| Crystal | Space group | experiment | Method | Volume per atom [Å³/atom] |
|---|---|---|---|---|
| MgNi2O4 | Cm | - | r2SCAN+U | 9.9 |
| Na4Sc3UTe8 | R-3m | - | r2SCAN+rVV10 | 29.6 |
| CaHAsO4 | No. 13 | - | DFT (r2SCAN) | 11.8 |
| Pb(NH3)2Br2 | No. 12 | - | r2SCAN+rVV10 | 16.6 |
| Ca2Pd5Sb2 | No. 123 | - | DFT (r2SCAN) | 20.5 |
| Pt2Ag | No. 164 | - | DFT (r2SCAN) | 15.8 |
| Hf2IrB2 | No. 127 | - | DFT (r2SCAN) | 12.8 |
| Mg8AgSn2 | No. 12 | - | DFT (r2SCAN) | 22.3 |
| C14H34N12O12S4 | No. 2 | - | r2SCAN+rVV10 | 8.9 |
| BiMgGa2O6 | No. 15 | - | DFT (r2SCAN) | 12.5 |
| Rb2SnSbH | P21/m | - | r2SCAN+rVV10 | 34.3 |
| CuZnCoF6 | C2/c | - | r2SCAN+U | 11.4 |
| CoNiCu2 | No. 160 | - | DFT (r2SCAN) | 11.1 |
| ZrPd14Ag | No. 123 | - | DFT (r2SCAN) | 15.3 |
| Na3NpPu3S8 | R-3m | - | r2SCAN+rVV10 | 24.8 |
| NdMg12 | No. 139 | volume 24.24 Å³/atom (diffraction) | DFT (r2SCAN) | 23.9 |
| Mg2ZnSb2 | No. 156 | - | DFT (r2SCAN) | 24.7 |
| Zr2MoZn | No. 123 | - | DFT (r2SCAN) | 18.6 |
| Li4Y3MnSe8 | No. 166 | - | DFT (r2SCAN) | 22.2 |
| SrZn4Ge3 | No. 123 | - | DFT (r2SCAN) | 19.2 |
| Ba2Pt4CuZn3 | No. 115 | - | DFT (r2SCAN) | 20.2 |
| Mg2Ni3Ga | R-3m | - | DFT (r2SCAN) | 13.5 |
| BaMgCrF7 | No. 14 | - | r2SCAN+U | 12.9 |
| Cr2NiIr | No. 123 | - | DFT (r2SCAN) | 12.6 |